Simulation summary

[HSE06] cubic K2YO6I (space group Fm-3m): calculated minimum direct energy gap = 4.047 eV
[PET-OMat-S (machine-learned potential)] orthorhombic Cd4MgSe4Te (space group Imm2): heat of formation = -0.7 eV/atom
[vdW-DF-cx] In2Si2O7 (space group C2/m): volume per atom = 12 Å³/atom; vs experimental value: volume = 11.89 Å³/atom (300 K, diffraction)
[PBEsol] MgAl2Te4 (space group P-42m) (remark: without LO-TO splitting): highest optical phonon frequency at Γ = 353 cm⁻¹